How well do first-principles methods describe NaZn4As3 (R-3m)?

Volume. Experiment gives 20.61 Å³/atom (200 K, diffraction). Calculations give 19.88 Å³/atom with GGA-PBEsol, 20.1 Å³/atom with PET-MAD-S 1.6 (machine-learned potential), 20.58 Å³/atom with HSE, 20.21 Å³/atom with r²SCAN, 20.97 Å³/atom with GGA-PBE, 19.86 Å³/atom with PET-OMAD-S (machine-learned potential), 20.43 Å³/atom with optB86b-vdW, 21.15 Å³/atom with PET-OMat-S (machine-learned potential) and 19.85 Å³/atom with r2SCAN+rVV10.

Lattice constant a. In the lab it is 4.169 Å (200 K, diffraction). Calculations give 4.12 Å with GGA-PBEsol and 4.16 Å with HSE.

Lattice constant c. Measurements give 32.86 Å (200 K, diffraction). Calculations give 32.95 Å with HSE and 32.54 Å with GGA-PBEsol.